DFT results

Formula & Symmetry & System & Method & Remark & Result & experiment \\
\hline
InAl$_3$P$_3$As & No. 160 & - & r²SCAN & - & formation energy -0.61 eV per atom & - \\
ZrTi$_2$SnS$_8$ & No. 10 & (001)-plane biaxial strain: +1.5% & rVV10 & without LO-TO splitting & highest zone-center phonon 339 cm⁻¹ & - \\
CuCNO & No. 186 & - & r²SCAN & - & volume 12.2 Å³ per atom & - \\
KAgF$_6$ & No. 166 & at 4.5 GPa & r²SCAN & - & volume 13.1 Å³ per atom & - \\
Ti3Ta3Al2C4 & P3m1 & - & PET-MAD-S 1.6 (machine-learned potential) & - & formation energy -0.83 eV per atom & - \\
ThCr2Si2-type LaCo2P2 & I4/mmm & - & AM05 & - & density of states within about 0.2 eV of the Fermi level 0.750 states/eV per atom; spin polarisation near the Fermi level 31.95 %; largest spin moment on one atom 0.448 μB & ordered moment 0.44 μB (for Co, by neutron diffraction, on a polycrystal) \\
InSnSb & No. 156 & uniaxial strain ∥ [0001]: +1.5%, transverse dimensions constant & GGA-PBEsol & without LO-TO splitting & highest zone-center phonon 122 cm⁻¹ & - \\
zinc indium telluride (ZnIn$_2$Te$_4$) & No. 111 & - & r²SCAN & - & lowest optical phonon at the zone centre (negative if imaginary) 44.79 cm⁻¹ & - \\